Calculations on InAl2PAs2 (I-4m2) (at 1 GPa) with r2SCAN meta-GGA yield a hole mass (harmonic mean over directions) of 0.250 m_e. Calculations on tetragonal calcium scandium silicide (CaSc2Si2) (No. 99) with MS2 yield a computed band gap of 0.44 eV. Calculations on monoclinic Mg3SeTe2 (No. 12) with DFT-LDA yield an energy of formation of -0.91 eV/atom. With DFT (PBE), we obtain for rhombohedral ZnCaPI (No. 160) (remark: doubtful) a hole mass (harmonic mean over directions) of 0.288 m_e. Calculations on rock-salt ScN (Fm-3m) with AM05 yield a volume of 11.2 Å³/atom. In experiments on it, the volume is 10.94 Å³/atom (diffraction). With r2SCAN meta-GGA, we obtain for orthorhombic lead zirconium tin oxide (Pb2ZrSnO6) (No. 25) (uniaxial strain ∥ [100]: +0.75%) a lattice constant a of 4.168 Å, a lattice constant b of 5.809 Å, a lattice constant c of 5.903 Å, a density of 8.369 g/cm³, a mean distance to the nearest neighbour of 2.112 Å and a shortest distance from Zr to its first shell of neighbours of 2.034 Å. With revPBE, we obtain for a freestanding sheet of zirconium tin telluride (ZrSnTe4) a work function of 5.19 eV. With PBE+U, we obtain for orthorhombic europium cobalt molybdenum oxide (Eu2CoMoO6) (No. 71) a net moment of 0.00 μB/atom. With r2SCAN+rVV10, we obtain for hexagonal BP (No. 194) (remark: without LO-TO splitting) a top optical phonon of 984 cm-1. As measured, BP (zinc blende, F-43m) has a highest zone-centre phonon of 794 cm⁻¹ (300 K, Raman scattering). Calculations on orthorhombic Ru11Rh intermetallic (No. 38) ((010) biaxial strain, ε = -2.4%) with DFT (PBEsol) yield a volume of 12.9 Å³/atom. Calculations on tetragonal Zr2HfSiO8 (No. 121) with DFT (PBEsol) yield an energy of formation of -3.40 eV/atom. Calculations on Al2PAs (R3m) (+3% biaxial strain in the (0001) plane) with RPBE yield a volume of 23.7 Å³/atom. Calculations on defect chalcopyrite CdAl2S4 (I-4) with DFT (PBE) yield a lowest optical phonon at the zone centre (negative if imaginary) of 87.03 cm⁻¹, a mean electronic relative permittivity of 5.021, a long-wavelength refractive index (mean over directions) of 2.241 and a birefringence (extraordinary less ordinary index) of -0.030. With GW (G0W0 from PBE), we obtain for hexagonal La2BeSb2Te (No. 187) a computed band gap of 1.21 eV. With r2SCAN meta-GGA, we obtain for MgO (Fm-3m) (+2% biaxial strain in the (001) plane) a mean electron mass of 0.36 m_e. Calculations on cubic Ti3Ag intermetallic (No. 221) with MACE-MPA-0 (machine-learned potential) yield an energy of formation of 0.09 eV/atom. Calculations on Co2ZrSi2 (I4/mmm) (-1.5% uniaxial strain along [110]) with SevenNet-0 (machine-learned potential) yield an energy relative to the unstrained cell of 1.627 meV/atom and a uniaxial stress, positive in tension of -2.614 GPa. With optB88-vdW, we obtain for WMoS2Te2 (P3m1) (+6.75% shear strain between [1-100] and [11-20]) an energy relative to the unstrained cell of 19.94 meV/atom and a shear stress of 4.169 GPa. Calculations on HfZrSe3Te (P3m1) (-1% biaxial strain in the (0001) plane) with optB88-vdW yield a density of states within about 0.2 eV of the Fermi level of 0.185 states/eV per atom. With HSE06@PBE, we obtain for hexagonal ordered GaTe0.5Se0.5 (No. 187) ((0001) biaxial strain, ε = -3%) a computed smallest direct gap of 1.278 eV. In experiments on GaTe0.5Se0.5 (alloy, monoclinic, C2/m), the band gap is 1.8 eV (nanostructure, photoluminescence). With r2SCAN meta-GGA, we obtain for tetragonal magnesium cobalt copper carbide (Mg2Co3Cu3C2) (No. 115) (remark: doubtful: a missing or small moment may come from starting with too little spin, or none) a density of states within about 0.2 eV of the Fermi level of 0.536 states/eV per atom. With rVV10, we obtain for orthorhombic GeS (No. 62) (same cell size and shape as GeSe) a shear modulus (Hill average) of 10.19 GPa, a Young's modulus (Hill average) of 24.05 GPa and a Poisson's ratio (Hill average) of 0.180. With PET-OMat-S (machine-learned potential), we obtain for FePtPdNi (Pmmm) a shear modulus (Hill average) of 84.35 GPa, a Young's modulus (Hill average) of 211.0 GPa, a Poisson's ratio (Hill average) of 0.251, a longitudinal speed of sound in a polycrystal of 4.466 km/s, a transverse speed of sound in a polycrystal of 2.576 km/s and an elastic Debye temperature of 356.9 K. Calculations on β-Si3N4 (No. 176) with DFT (PBE) yield an elastic Debye temperature of 936.2 K. As measured, Si3N4 (phase not stated) has a Debye temperature of 1150 K. Calculations on orthorhombic MoAg intermetallic (No. 65) with MACE-MPA-0 (machine-learned potential) yield a volume of 16.6 Å³/atom. Calculations on orthorhombic AuAg2CuIn12 intermetallic (No. 25) (under an applied pressure of 0.5 GPa) with PET-MAD-S 1.6 (machine-learned potential) yield a volume of 24.0 Å³/atom. With DFT (PBE), we obtain for trigonal ordered Mg0.5Zn0.5O (No. 156) (under an applied pressure of 2.5 GPa) a volume of 12.1 Å³/atom. Calculations on rhombohedral ordered InTe0.5Se0.5 (No. 160) with r2SCAN+D3(BJ) yield a volume of 32.7 Å³/atom. Calculations on monoclinic bismuth niobium chloride (BiNbCl8) (No. 12) with HSE03 yield a computed smallest direct gap of 0.921 eV. Calculations on tetragonal ordered Cd0.2Zn0.8Se (No. 119) with PW91 (remark: doubtful: it includes the strain energy of another functional's geometry) yield an energy of formation of -0.69 eV/atom. With r2SCAN meta-GGA, we obtain for fct PtCo (under an applied pressure of 3 GPa) a density of states within about 0.2 eV of the Fermi level of 0.732 states/eV per atom, a mean Fermi velocity of 4.651 10⁵ m/s, a spin polarisation near the Fermi level of -59.23 % and a largest spin moment on one atom of 2.139 μB. When PtCo (P4/mmm) is measured, the ordered moment is 1.7 μB (for Co, on a powder). Calculations on trigonal Pd5Hg intermetallic (No. 156) ((11-20) biaxial strain, ε = -0.5%) with DFT (PBE) yield a strain normal to the (11-20) plane of 0.741 %.